DFT results

According to PBEsol, Ba₂ZrTiO₆ in Amm2 (-1.5% biaxial strain in the (001) plane) has a calculated smallest direct gap of 3.022 eV. At the SevenNet-0 (machine-learned potential) level, BiAl3O6 in R3 shows an elastic constant C44 of 70.86 GPa, a Poisson's ratio (Hill average) of 0.276, a longitudinal speed of sound in a polycrystal of 6.561 km/s, a transverse speed of sound in a polycrystal of 3.649 km/s and an elastic Debye temperature of 558.5 K. At the PBEsol level, Mg₂ZrTiO₆ in P4/mmm shows a density of 3.817 g/cm³, a mean distance to the nearest neighbour of 2.071 Å, a lattice constant a of 3.964 Å, a lattice constant c of 7.856 Å and a mean distance from the Mg site to its 12 nearest neighbours of 2.799 Å. At the PBEsol level, hexagonal ZnSe (-0.5% uniaxial strain along [0001]) (remark: without LO-TO splitting) shows a top optical phonon of 221 cm⁻¹. In the lab, unstrained ZnSe (zincblende, F-43m) shows a highest zone-centre phonon of 207 cm⁻¹ (Raman scattering).